According to rev-vdW-DF2, NbPdTe4 in Cm has a formation energy of -0.3 eV per atom.

At the SOGGA level, Pt2Cr in Cmcm shows an electronic density of states near the Fermi level (within about 0.2 eV) of 1.262 states/eV per atom, a spin polarization near the Fermi level of 66.16 % and a largest atomic spin magnetic moment of 2.453 Bohr magnetons.

According to r²SCAN, CsVCl3 in P63/mmc (remark: doubtful: the run may have ended in a false, metastable or unconverged electronic or spin state) has a cell volume per atom of 27 Å3/atom. As measured, it has a volume of 27.28 Å³/atom (diffraction).

According to rVV10, SnVS3Se in P3m1 has a cell volume per atom of 21 Å3/atom.

At the vdW-DF3-opt1 level, C3H12GaN in R3m (at 8 GPa) (remark: without LO-TO splitting) shows a top zone-centre optical mode of 3061 cm^-1.

According to r2SCAN+D3(BJ), C7H5AtO2 in P2_1 (remark: doubtful) has a directionally averaged hole effective mass (harmonic mean) of 1.714 m0.

At the DD-RSH-CAM level, C4O2Se4 in P2_1/c (-0.75% biaxial strain in the (010) plane) shows a computed E_gap of 4.6 eV.

According to PBE0, Cd4MgS4Se in Imm2 has a computed minimum direct band gap of 2.923 eV.

At the rev-vdW-DF2 level, Mn2GeCl6 in P-31m shows a cell volume per atom of 23 Å3/atom.

According to r²SCAN, ε-niobium(III) nitride in P6_3/mmc (at 3 GPa) has a computed E_gap of 0.0 eV. When NbN (phase not stated) at ambient pressure is measured, the band gap is 0 eV (a metal, no gap).

At the SOGGA level, Al5Ni2Mn in I4/mmm shows an electronic density of states near the Fermi level (within about 0.2 eV) of 0.334 states/eV per atom, a spin polarization near the Fermi level of -7.00 %, a largest atomic spin magnetic moment of 2.361 Bohr magnetons, a magnetocrystalline anisotropy K per atom (K > 0 for an easy axis) of 0.004 meV/atom, a magnetocrystalline anisotropy energy per unit volume (positive values favor an easy axis) of 0.048 MJ/m³ and a m_L (most magnetic element) of 0.013 Bohr magnetons.

According to GGA-PBEsol, Sr2TeSeV4O16 in C2/m has a cell volume per atom of 15 Å3/atom.

According to PET-OMat-S (machine-learned potential), Ti2SiGe in Pmc2_1 has a cell volume per atom of 16 Å3/atom.

According to HSE, Mg2SeS in P-4m2 (-3% uniaxial strain along [100]) has a computed minimum direct band gap of 3.710 eV, a total energy per atom referenced to zero strain of 3.984 meV/atom and a longitudinal stress in uniaxial tension (+) or compression (−) of -1.755 GPa.

At the GGA-PBEsol level, Hf2ZrTiN4 in C2/m (+2% uniaxial strain along [100]) shows a cell volume per atom of 11 Å3/atom.

According to MACE-MPA-0 (machine-learned potential), TaAlN2O in P4mm (at 10 GPa) (remark: doubtful: it relaxed to a cell whose proportions differ from the given one's by over 8%) has a C44 of 56.86 GPa, a Voigt-Reuss-Hill Poisson ratio ν_VRH of 0.304, a longitudinal sound speed in the polycrystalline material of 6.875 km s⁻¹, an isotropic aggregate V_S of 3.651 km s⁻¹ and a Debye temperature from elastic constants of 523.5 K.